Calculated properties

Compound & Space group & expt. & Method & Theoretical band gap [eV] \\
\hline
Lu$_2$S$_3$ & R-3c & band gap 3.44 eV (295 K, optical absorption edge) & DD-r2SCANH with spin-orbit coupling & 3.92 \\
Cu$_4$SrRaO$_8$ & Pmmm & - & HSE06 & 2.57 \\
NbV$_3$O$_{20}$P$_4$ & P4 & - & r2SCAN+U & 2.33 \\
Lu2SeS2 & Immm & - & HSE06 & 2.59 \\
Pd2S3 & Pmmn & - & HSE06 & 1.07 \\
InBa$_2$HO$_3$ & P4/nmm & - & HSE06 & 3.67 \\
AlSr$_2$SbO$_6$ & Fm-3m & - & G0W0 with spin-orbit coupling & 5.06 \\
W$_3$MgO$_8$ & P-1 & - & HSE06 & 0.00 \\
Si$_2$ON$_2$ & Cmc2$_1$ & - & HSE06 & 6.68 \\
Ga2GeSbAs & Imm2 & - & r2SCAN+rVV10 & 0.32 \\
TlF & Cmcm & - & HSE06 & 3.14 \\
Cs2MgGeTe4 & Fddd & - & HSE06 & 1.66 \\